DFT results

[DFT-HSE06] Pt1 S1 Se5 Sn2 (space group P3m1), at 4 GPa: calculated band gap = 0.33 eV
[r²SCAN+D3(BJ)] ordered Cs0.2K0.4Rb0.4F (space group C2/m): average electronic part of the relative permittivity = 2.066, n∞ (orientational average) = 1.438
[DFT-r2SCAN] C1 N1 O1 Rb1 (space group R3m): ΔEf = -1.10 eV per atom
[DD-RSH-CAM] ordered Cd0.25Zn0.75Se (space group R3m), (11-20) plane strained biaxially by -1.2%: calculated band gap = 2.16 eV [observed: Cd0.25Zn0.75Se (alloy, F-43m): band gap = 2.46 eV (film, 15 K, photoluminescence)]
[DFT-HSE06] CsAuMnTe2 (space group Cmme), on the lattice of CsAuHgTe2: min. optical phonon freq. at Γ (imag. as negative) = 20.61 cm-1
[DFT-r2SCAN] Lu (space group P63/mmc), +1% biaxial strain in the (11-20) plane: lattice strain perpendicular to the (11-20) planes = -0.529 %
[DFT-r2SCAN] Ra1 S1 Sr1 Te1 (space group R3m), uniaxially strained by +2% along [0001]: volume = 37.1 Å3/atom
[DFT (LDA)] Ag2 Cl3 Na1 (space group I4/mmm): ΔEf = -1.00 eV per atom